compound & symmetry & case & functional & volume [Å³/atom] & measured \\
\hline
2H-GaAs & - & - & r²SCAN+D3(BJ) & 23 & GaAs (F-43m): volume 22.59 Å³/atom (diffraction) \\
SnPb$_{3}$C$_{2}$Ge$_{2}$ & P3m1 & - & PET-OMAD-S (machine-learned potential) & 23 & - \\
Cs$_{2}$TiCl$_{6}$ & Fm-3m & at 6 GPa & PET-OMat-S (machine-learned potential) & 25 & Cs2TiCl6 (Fm-3m) at ambient pressure: volume 29.64 Å³/atom (diffraction) \\
CdHg$_{4}$STe$_{4}$ & Imm2 & - & Stillinger-Weber (force field) & 32 & - \\
Al$_{4}$HfTaC$_{5}$ & R3m & - & PBEsol & 11 & - \\
Mn$_{2}$PtGa & Pmmm & ε_[010] = -2%, uniaxial & MACE-MPA-0 (machine-learned potential) & 14 & - \\
SnSi$_{4}$C$_{5}$ & Cm & ε_[010] = +1%, uniaxial & r2SCAN & 11 & - \\
2H-WSe$_{2}$ & P6$_{3}$/mmc & -3% (0001) biaxial strain & GFN1-xTB (tight binding) & 18 & unstrained WSe2 (P63/mmc): volume 20.26 Å³/atom (diffraction) \\
hawleyite (CdS) & - & ε_[111] = -0.75%, uniaxial & RPBE & 27 & unstrained CdS (F-43m): volume 24.81 Å³/atom (diffraction) \\
Sr$_{2}$TiSnO$_{6}$ & Fm-3m & -2% (001) biaxial strain & rigid-ion Morse (force field) & 12 & - \\
TaNb2MoCo8 & P3m1 & - & PBE & 13 & - \\
In$_{5}$GaTe$_{2}$Se$_{4}$ & P3m1 & +1.2% (0001) biaxial strain & PBE+D3(BJ) & 31 & - \\
zinc-blende GaP & F-43m & - & r2SCAN & 20 & volume 20.24 Å³/atom (diffraction) \\
LaNiSnH$_{2}$ & P6$_{3}$/mmc & - & r2SCAN & 15 & - \\
Li$_{2}$BiNbO$_{6}$ & R-3 & -1% (0001) biaxial strain & PBE & 11 & - \\
Pd$_{3}$As & I-4 & -2% (001) biaxial strain & PBEsol & 15 & - \\